First-principles data

compound  space group  method  remark  formation energy from the elements [eV atom⁻¹]  observed
ScPtCuAl  No. 216  r2SCAN+D3(BJ)-ATM  -  -0.9  -
Ba₁₀N₄SeS₃  No. 1  PBEsol  -  -1.2  -
WMo2Ru3  P-6m2  RPA@r2SCAN  -  0.1  -
Fe₅Co₂Sn  No. 139  LDA  doubtful: it includes the strain energy of another functional's geometry  0.1  -
ordered Ga₀.₅Al₀.₅Te  No. 140  MACE-MPA-0 (machine-learned potential)  -  -0.4  -
PtPd₃P  No. 12  r²SCAN  -  -0.4  -
Cu₃AsSe₄  No. 7  HSE06  doubtful: it includes the strain energy of another functional's geometry  -0.1  Cu3AsSe4 (I-42m): formation enthalpy = -150 kJ/mol (at 298 K, by electromotive force measurements)
Mg₂SnSe₄  No. 227  LDA  -  -0.8  -
1T-MoSe₂  -  HSE06+D3(BJ)  doubtful: it includes the strain energy of another functional's geometry  -0.4  MoSe2 (P63/mmc): formation enthalpy = -234.2 kJ/mol, or -0.8091 eV/atom (powder, 298.15 K, fluorine-combustion calorimetry)
Cu2ZrTe3  P21/m  HSE06+D3(BJ)  doubtful: it includes the strain energy of another functional's geometry  -0.6  -
MgPtPd₂  No. 123  HSE06  -  -0.6  -
Mn2IrCo2CuAl2  I222  SevenNet-0 (machine-learned potential)  -  -0.4  -